Simulation summary

mBEEF run on Ti2HfVN4 (space group R3m), -3% biaxial strain in the (0001) plane finished: density of states within about 0.2 eV of the Fermi energy = 0.471 states/eV per atom, E_strain = 28.27 meV atom⁻¹, average in-plane normal stress (+ tensile, − compressive) = -17.10 GPa
LDA run on monoclinic Ti3ZrS3Se5 (space group #8), external pressure of 8 GPa (remark: doubtful: the average over energy may be far from the value at the Fermi level itself, and can even change the other way) finished: density of states within about 0.4 eV of the Fermi energy = 0.315 states/eV per atom
MACE-MPA-0 (machine-learned potential) run on CrPt9Ag2 (space group P4/mmm) finished: Hill-averaged shear modulus GH = 67.64 GPa, VRH Young's modulus = 182.7 GPa, elastic stiffness coefficient c11 = 264.2 GPa, elastic stiffness coefficient c12 = 173.3 GPa, elastic stiffness coefficient c13 = 172.2 GPa, elastic stiffness coefficient c33 = 267.5 GPa
rVV10 run on orthorhombic CBr2Se4 (space group #33) finished: V/N = 27.0 Å³ per atom; vs experiment: volume = 26.82 Å³/atom (diffraction)
OFR2 run on hexagonal Sc3Zn4Si2 (space group #189) finished: V/N = 16.2 Å³ per atom
r2SCAN run on monoclinic Sc6Zn6SnPb2 (space group #12), external pressure of 3 GPa finished: density of states within about 0.4 eV of the Fermi energy = 0.674 states/eV per atom
PBEsol run on rhombohedral Hf5Cr2N3 (space group #166) finished: density of states within about 0.2 eV of the Fermi energy = 0.510 states/eV per atom, spin polarization P close to the Fermi level = 15.39 %, largest single-site spin moment (m_max) = 2.124 μB
HSE06 run on orthorhombic Ta2Ni3PdAu2 (space group #72), Ibam chemical order, 50% hetero-pairs finished: density of states within about 0.4 eV of the Fermi energy = 0.536 states/eV per atom
HSE06 run on orthorhombic Rb2MgIBr3 (space group #71), external pressure of 6 GPa finished: maximum first-shell bond length around iodine = 2.661 angstrom, volumetric change = -19.58 %
GW (G₀W₀@HSE06) run on tetragonal Zr2N2O (space group #139) finished: calculated direct gap Eg,dir = 3.385 eV
PBEsol run on TlVBr6 (space group F-43m) finished: lowest optical-branch frequency at the BZ center (negative for an imaginary mode) = -35.63 cm^-1, strong-absorption onset (α = 10 μm⁻¹) = 0.769 eV, optical reflectance for 589 nm light = 9.872 %, optical extinction coefficient at a wavelength of 589 nm = 0.210, refractive index at 193 nm = 1.239, optical extinction coefficient at a wavelength of 193 nm = 0.837
r2SCAN run on tetragonal CoNi4Ag3 (space group #99) finished: net magnetization = 0.54 μ_B/atom
PBEsol+SOC run on cubic CoNi (space group #221) (remark: doubtful: it includes the strain energy of another functional's geometry) finished: energy relative to the P4/nmm phase = 177.0 meV atom⁻¹
PBEsol run on orthorhombic LaTiNO2 (space group #24), +3% (001) biaxial strain (remark: doubtful) finished: hole effective mass (harmonic mean over directions) = 1.054 m_0
SevenNet-l3i5 (machine-learned potential) run on Mn3Fe3Co2Ni2 (space group P4mm) finished: elastic stiffness coefficient c44 = 125.2 GPa, polycrystalline Poisson's ratio ν (Hill average) = 0.310, speed of sound (longitudinal, polycrystalline) = 6.136 km s⁻¹, speed of sound (shear waves, polycrystal) = 3.222 km s⁻¹, θD from elastic constants = 483.1 K
r2SCAN run on orthorhombic Zr2CrTi2Mn (space group #63) finished: density of states within about 0.4 eV of the Fermi energy = 1.036 states/eV per atom, Hill-averaged shear modulus GH = 32.16 GPa, VRH Young's modulus = 89.62 GPa, polycrystalline Poisson's ratio ν (Hill average) = 0.393, speed of sound (longitudinal, polycrystalline) = 5.349 km s⁻¹, speed of sound (shear waves, polycrystal) = 2.243 km s⁻¹
HSEsol run on monoclinic Li7Mg5Ni4Ag2 (space group #8), under biaxial strain of +1% in the (001) plane, other dimensions fixed finished: calculated VBM–CBM gap = 0.00 eV
PBEsol run on Y2SnC (space group P63/mmc) finished: V/N = 21.8 Å³ per atom
r2SCAN run on cubic La2Zr2S7 (space group #227) finished: heat of formation = -2.08 eV per atom
SevenNet-0 (machine-learned potential) run on rhombohedral RbYO2 (space group #166), +1.12% shear, axes [11-20] and [1-100] finished: E_strain = 0.377 meV atom⁻¹, shear stress σs = 0.612 GPa
AM05 run on orthorhombic MgCu2O3 (space group #59), +3% shear, axes [100] and [001] finished: density of states within about 0.4 eV of the Fermi energy = 0.372 states/eV per atom, E_strain = 1.563 meV atom⁻¹, shear stress σs = 1.662 GPa
r2SCAN run on rhombohedral GaAl4P4As (space group #160) finished: hole effective mass (harmonic mean over directions) = 0.356 m_0
r2SCAN run on trigonal Hg3Zn3SSe5 (space group #156), +3.6% (0001) biaxial strain (remark: doubtful: the gap is so narrow that the bands may be crossed or inverted) finished: calculated direct gap Eg,dir = 0.131 eV
PBEsol run on rhombohedral Ru3RhCo3 (space group #160) finished: calculated VBM–CBM gap = 0.00 eV
PBE+U run on CoNiF5 (space group C2/c) finished: calculated band gap on the k-point mesh, which may exceed the true gap (0 if below 0.1 eV) = 1.81 eV
r2SCAN-L run on Si3Sn (space group Fm-3m) finished: density of states within about 0.2 eV of the Fermi energy = 0.550 states/eV per atom, Fermi velocity averaged over the Fermi surface = 12.36 10⁵ m/s
PET-OMAD-S (machine-learned potential) run on vacancy-ordered double perovskite rubidium hexachlorotellurate finished: V/N = 29.6 Å³ per atom; vs experiment: volume = 29.77 Å³/atom (diffraction)
BLYP run on trigonal HfV3Al2C2 (space group #156) (remark: doubtful: it includes the strain energy of another functional's geometry) finished: heat of formation = -0.55 eV per atom
r2SCAN+D3(BJ) run on triclinic As4SO7 (space group #2) finished: me* = 1.10 m_0
WC run on orthorhombic FeCoPt2 (space group #47) (remark: doubtful: it includes the strain energy of another functional's geometry) finished: heat of formation = -0.13 eV per atom
r2SCAN run on tetragonal Ac2HfN2S2 (space group #139) finished: median of the optical transition energies = 6.260 eV
PBEsol run on rhombohedral Zr4C3O (space group #166) finished: lowest optical-branch frequency at the BZ center (negative for an imaginary mode) = 102.9 cm^-1